Calculated properties

When ZnCu$_{2}$In$_{2}$S$_{5}$ in P1, no. 1 is calculated with DFT (PBEsol), the formation energy from the elements is -0.6 eV per atom. When Ta$_{4}$VTi$_{5}$ in P4/mmm, no. 123 is calculated with DFT (PBEsol), the electronic density of states near the Fermi level (within about 0.2 eV) is 1.897 states/eV per atom, the isotropic shear modulus μ (Hill approximation) is 24.08 GPa, the Young's modulus E in the Hill approximation is 68.71 GPa, the elastic stiffness constant C$_{11}$ is 178.2 GPa, the elastic stiffness constant C$_{12}$ is 148.4 GPa and the elastic stiffness constant C$_{13}$ is 143.7 GPa. We ran hybrid DFT (HSE06) on Mg$_{3}$HfTi$_{2}$Ag$_{6}$ in Cmmm, no. 65 (remark: doubtful: it includes the strain energy of another functional's geometry) and found that its formation energy from the elements is -0.1 eV per atom. When C$_{3}$H$_{12}$AlN in R3m, no. 160 is calculated with DFT (PBEsol), the electron band mass is 1.70 m_0. When Ni$_{7}$Pd$_{2}$ in P$\bar{3}$1m, no. 162 is calculated with EAM (force field), the isotropic shear modulus μ (Hill approximation) is 62.45 GPa, the Young's modulus E in the Hill approximation is 165.7 GPa, the elastic stiffness constant C$_{11}$ is 263.1 GPa, the elastic stiffness constant C$_{12}$ is 118.9 GPa, the elastic stiffness constant C$_{13}$ is 97.64 GPa and the elastic stiffness constant C$_{33}$ is 278.6 GPa. When Ga$_{2}$Al$_{6}$N$_{4}$Sb$_{3}$As in Cm, no. 8 is calculated with PET-OMAD-S (machine-learned potential), the average volume per atom is 18 Å³ per atom. When ordered In$_{0.2}$Al$_{0.8}$P$_{0.8}$Sb$_{0.2}$ in R3m, no. 160 (+3% (0001) biaxial strain, out-of-plane dimension fixed) is calculated with PET-OMAD-S (machine-learned potential), the strain energy is 20.47 meV/atom and the avg. in-plane stress (+ = tension) is 4.441 GPa. We ran DFT (PBEsol) on ZrCu$_{4}$Al$_{8}$ in I4/mmm, no. 139 and found that its electronic density of states near the Fermi level (within about 0.4 eV) is 0.346 states/eV per atom, its isotropic shear modulus μ (Hill approximation) is 63.83 GPa, its Young's modulus E in the Hill approximation is 162.8 GPa, its elastic stiffness constant C$_{11}$ is 201.7 GPa, its elastic stiffness constant C$_{12}$ is 91.84 GPa and its elastic stiffness constant C$_{13}$ is 69.65 GPa. We ran PBEsol+SOC on Li$_{2}$NbVS$_{4}$ in P$\bar{6}$m2, no. 187 and found that its electron band mass is 0.88 m_0. We ran DFT (r2SCAN) on Y$_{3}$ZnGa$_{2}$ in P4/mmm, no. 123 and found that its electronic density of states near the Fermi level (within about 0.4 eV) is 0.505 states/eV per atom. We ran DFT (PBEsol) on Co$_{4}$Rh in I4/m, no. 87 and found that its electronic density of states near the Fermi level (within about 0.2 eV) is 1.313 states/eV per atom, its spin polarization near the Fermi level is -50.02 %, its largest single-site spin moment (m$_{max}$) is 1.702 Bohr magnetons, its magnetocrystalline anisotropy energy (MAE, easy axis positive) is -0.018 meV/atom, its volumetric magnetocrystalline anisotropy K$_{mc}$ (positive for easy axis, negative for easy plane) is -0.259 MJ/m³ and its orbital magnetic moment μ$_{L}$ of the most magnetic species is 0.075 Bohr magnetons. We ran DFT (LDA) on PtGeF$_{4}$ in Pmn2$_{1}$, no. 31 (fixed NiGeF$_{4}$ cell) and found that its electronic density of states near the Fermi level (within about 0.4 eV) is 0.487 states/eV per atom. We ran hybrid DFT (HSE06) on LaScO$_{3}$ in Imma, no. 74 and found that its calculated energy gap is 5.6 eV. When LaScO3 (Pnma) is measured, the band gap is 6.0 eV (onset of optical conductivity). We ran hybrid DFT (HSE06) on BaSr$_{2}$MgSb$_{2}$O in I4mm, no. 107 and found that its calculated lowest direct band-gap energy E$_{dir}$ is 1.421 eV. When AgPt$_{7}$ in R$\bar{3}$m, no. 166 (pressurized to 2.5 GPa) is calculated with DFT (r2SCAN), the relative volume change is -0.998 %. When cubic perovskite RbCaH$_{3}$ (+1.6% biaxial strain parallel to (001)) is calculated with DFT (r2SCAN) (remark: doubtful), the harmonic mean of the directional hole effective masses is 1.764 m_0. We ran DFT (r2SCAN) on BaTlO$_{3}$ in Pm$\bar{3}$m, no. 221 and found that its bulk elastic modulus is 111 GPa. When Y$_{2}$FeAu in P4/mmm, no. 123 (+1.5% (001) biaxial strain, out-of-plane dimension fixed) is calculated with hybrid DFT (HSE06) (remark: doubtful), the magnetic moment per atom is 0.5 μB/atom. We ran r²SCAN+D3(BJ) on VS$_{2}$H in R3m, no. 160 and found that its harmonic mean of the directional hole effective masses is 2.594 m_0. We ran DFT (PBEsol) on Pt$_{2}$Ni in P$\bar{3}$m1, no. 164 (remark: doubtful: two programs disagree under PBEsol) and found that its extinction coefficient κ (λ = 589 nm) is 4.649. When SrPbMgH$_{6}$ in P3m1, no. 156 (+1.2% shear deformation between [0001] and [1$\bar{1}$00]) is calculated with DFT (r2SCAN), the median optical transition energy is 4.795 eV, the strain energy is 0.113 meV/atom and the shear stress is 0.257 GPa. We ran hybrid DFT (HSE06) on NiGa2 in P4/mmm (remark: doubtful: it includes the strain energy of another functional's geometry) and found that its formation energy from the elements is -0.3 eV per atom. When NaGaS$_{2}$ in I$\bar{4}$2d, no. 122 is calculated with DFT (PBEsol), the mass density is 2.895 g/cm^3, the mean NN distance is 2.399 angstrom, the lattice parameter a is 6.333 angstrom and the average of the 4 shortest interatomic distances from the Na site is 2.770 angstrom. When VNi$_{2}$Ga in P4/mmm, no. 123 is calculated with MACE-MPA-0 (machine-learned potential), the isotropic shear modulus μ (Hill approximation) is 64.99 GPa, the Young's modulus E in the Hill approximation is 172.5 GPa, the elastic stiffness constant C$_{11}$ is 226.9 GPa, the elastic stiffness constant C$_{12}$ is 121.4 GPa, the elastic stiffness constant C$_{13}$ is 143.8 GPa and the elastic stiffness constant C$_{33}$ is 224.9 GPa. When NiAgAl2 in Fm-3m is calculated with AM05 (remark: without LO-TO splitting), the ω$_{max}$(Γ) is 292 cm^-1. When Y3CoAl3Si2 in P-62m is calculated with hybrid DFT (HSE06) (remark: without LO-TO splitting), the ω$_{max}$(Γ) is 337 cm^-1. When C$_{5}$FeS$_{5}$ in C2/c, no. 15 (pressurized to 6 GPa) is calculated with rev-vdW-DF2, the harmonic mean of the directional hole effective masses is 1.115 m_0. When MgCd3O4 in Cmmm (Immm order) is calculated with DFT (LDA) (remark: doubtful: it includes the strain energy of another functional's geometry), the formation energy from the elements is -1.7 eV per atom. We ran HSE06@PBE on spinel Zr$_{3}$N$_{4}$ and found that its calculated energy gap is 1.8 eV. In experiments on Zr3N4 (cubic (c-Zr3N4), I-43d), the band gap is 1.6 eV. We ran v2-sregTM on Heusler Ni$_{2}$CuSn (+1.5% shear deformation between [110] and [001]) and found that its electronic density of states near the Fermi level (within about 0.2 eV) is 0.537 states/eV per atom and its ⟨v$_{F}$⟩ is 6.245 10⁵ m/s. We ran r²SCAN+D3(BJ) on 1T-TaS$_{2}$ (uniaxial strain ∥ [11$\bar{2}$0]: -2.25%) and found that its lattice parameter a is 3.360 angstrom, its lattice parameter c is 5.944 angstrom, its mass density is 7.105 g/cm^3, its mean NN distance is 2.456 angstrom, its minimum first-shell distance around S is 2.456 angstrom and its distance from sulfur to the furthest atom in its first coordination sphere is 2.467 angstrom. In the lab, unstrained TaS2 (1s, P-3m1) shows a density of 7.1 g/cm³ (pycnometry). In the lab, unstrained TaS2 (α, CdI2 type, P-3m1) shows a = 3.35, c = 5.86 Å. We ran mBEEF on MAX-phase Mo$_{2}$GaC and found that its calculated energy gap is 0.0 eV. In the lab, Mo2GaC (P63/mmc) shows a band gap of 0 eV (a metal, no gap).